DFT results

When orthorhombic Ge3Si7 (space group Imm2, No. 44) is calculated with r2SCAN0, the computed max. energy gap near EF is 1.950 eV and the computed ε(lowest unoccupied) − ε(highest occupied) is 1.950 eV. Experiment gives Si0.7Ge0.3 (alloy, amorphous) an optical gap of 1.5 eV (film, hydrogenated (a-SiGe:H), Tauc plot). We ran GGA-PBEsol on a (001)-oriented surface of monoclinic CoRu3 (space group C2/m, No. 12) (13.7 Å film) (remark: doubtful) and found that its maximum atom-resolved spin moment is 0.903 μB. When a (010)-oriented surface of orthorhombic AuLa (space group Cmcm, No. 63) (5.7 Å film) is calculated with PET-OMat-S (machine-learned potential), the surface energy is 0.5 J/m^2. We ran PBE+D3(BJ) on a freestanding sheet of hexagonal InTe (space group P63/mmc, No. 194) (1 layer) and found that its computed smallest valence-to-conduction band gap at the same k-point is 1.716 eV. Experimentally, InTe (P63/mmc) has a band gap of 2.1 eV (film, 1 layer, scanning tunnelling spectroscopy). We ran r²SCAN on sulfur on the phosphorus site (S_P) in tetragonal Ir2BaP2 (space group I4/mmm, No. 139) (1 in 10) (remark: doubtful: it includes the strain energy of another functional's geometry) and found that its ΔE_sub is 1.0 eV. When a (010)-oriented surface of hexagonal In2ZnMg3 (space group P-62m, No. 189) (9.9 Å film) is calculated with GGA-PBE, the vacuum work function is 3.6 eV. When a freestanding sheet of rhombohedral ZnSnSe2 (space group R3m, No. 160) (2 layers) is calculated with HSE06@PBE (remark: doubtful), the ionization potential (IP) is 5.1 eV. When monoclinic SnHf3Ge2Si2O16 (space group C2, No. 5) is calculated with PBE0@PBE, the computed band-gap energy is 5.7 eV. When InGaNAs (space group P3m1) is calculated with PET-OMAD-S (machine-learned potential), the E_form is -0.1 eV atom⁻¹. When Ga substituting for Ge (site 2 of 2) in PbGe3O8 (space group Immm) (1 in 6) is calculated with PW91 (remark: doubtful), the total spin moment ms of the cell is 0.376 μB and the maximum atom-resolved spin moment is 0.089 μB. When a (110)-oriented surface of zinc blende CdSe (space group F-43m, No. 216) (12.9 Å film) is calculated with BLYP+D3(BJ), the ionization potential (IP) is 5.5 eV. As measured, CdSe (wurtzite, P63mc) has an ionisation energy of 6.62 eV ((110) face, photothreshold). When a (100)-oriented surface of tetragonal BiLaOSe2 (space group P4/nmm, No. 129) (8.2 Å film) is calculated with revPBE, the electron affinity (EA) is 4.0 eV. When the (100) surface of In (space group I4/mmm) (16.8 Å film) is calculated with DFT-LDA, the N(E) within ~0.2 eV of EF is 0.427 states/eV per atom. When the (100) surface of SnGeO4 (space group Cmmm) (9.7 Å film) is calculated with GGA-PBE, the computed smallest valence-to-conduction band gap at the same k-point is 0.525 eV. When a (110)-oriented surface of tetragonal NbP (space group I41md, No. 109) (8.2 Å film) is calculated with vdW-DF-C09, the vacuum work function is 4.0 eV. When monoclinic GaIn4Sb2As3 (space group Cm, No. 8) is calculated with PET-OMat-S (machine-learned potential), the Voigt–Reuss–Hill shear modulus is 23.74 GPa, the E_Hill is 60.51 GPa, the highest phonon frequency at q = 0 for the cell used in the calculation is 222.6 1/cm, the energy of mixing ΔE_mix (reference states: In4GaSb5 and In4GaAs5, both in space group Imm2) is 6.552 meV atom⁻¹, the ν (Hill average) is 0.275 and the hardness (Vickers, empirical estimate) is 3.584 GPa. When a (110)-oriented surface of cristobalite-like GeSe2 (space group I-42d, No. 122) (12.2 Å film) is calculated with GGA-PBEsol, the mean nearest-neighbour distance is 2.326 angstrom, the film thickness (nucleus to nucleus) is 12.01 angstrom and the minimum distance between any two atoms is 2.166 angstrom. When Pt (space group Fm-3m) is calculated with GGA-PBEsol, the average volume per atom is 15 Å3/atom. Experimentally, Pt (Fm-3m) has a volume of 15.08 Å³/atom (diffraction). We ran GGA-PBE on the neutral oxygen interstitial (O_i) in trigonal W2Nb3C2N3 (space group P3m1, No. 156) (40-atom cell) and found that its N(E) within ~0.4 eV of EF is 0.174 states/eV per atom. When a (001)-oriented surface of wolframite TaInO4 (space group P2/c, No. 13) (10.3 Å film) is calculated with BLYP (remark: doubtful: it includes the strain energy of another functional's geometry), the surface energy is 1.1 J/m^2. We ran vdW-DF-cx on a (100)-oriented surface of tetragonal Ti4CN (space group I-4m2, No. 119) (6.2 Å film) and found that its vacuum work function is 3.1 eV. When the (10-10) surface of Sc2AlN3 (space group P-3m1) (8.0 Å film) is calculated with GGA-PBEsol, the electron affinity (EA) is 3.2 eV. We ran GGA-PBE on tetragonal W2Mo2HO11 (space group I4mm, No. 107) and found that its lattice constant a is 7.531 angstrom and its cell length c is 8.135 angstrom. When a (11-20)-oriented surface of trigonal TlBaSiH (space group P3m1, No. 156) (9.0 Å film) is calculated with HSE06@PBE, the ionization potential (IP) is 4.0 eV. When a (100)-oriented surface of gamma-CuTi (space group P4/nmm, No. 129) (4.7 Å film) is calculated with RPBE, the vacuum work function is 3.5 eV. We ran GGA-PBEsol on CeAuSb2 (space group P4/nmm) and found that its average volume per atom is 24 Å3/atom. When skutterudite IrSb3 is calculated with r²SCAN, the lattice constant a is 9.328 angstrom. In experiments on it, a = 9.251 Å (skutterudite). We ran HSE06@PBE on tetragonal ZnNaAs (space group P4/nmm, No. 129) and found that its computed smallest valence-to-conduction band gap at the same k-point is 1.234 eV. When BaSrTi2O6 (space group Imm2) is calculated with MACE-MPA-0 (machine-learned potential), the average volume per atom is 13 Å3/atom. We ran GGA-PBEsol on P substituting for O (1-fold site) in ScTlMo2O8 (space group P-3m1) (4.17% P) and found that its lattice constant a is 5.809 angstrom, its cell length c is 7.431 angstrom, its average distance from the impurity site to its closest neighbour is 2.298 angstrom and its volume change per atom is 1.147 %. We ran PBE+D3(BJ) on a sheet of HfTe2 (space group P-3m1) (2 layers) and found that its mean nearest-neighbour distance is 2.873 angstrom, its height difference Δz between the highest and lowest atoms is 10.21 angstrom and its average layer-to-layer distance is 6.610 angstrom. When N substituting for C (4-fold site) in WSiC2 (space group R3m) (1 in 14) is calculated with PET-MAD-S 1.6 (machine-learned potential), the ΔE_sub is -1.7 eV.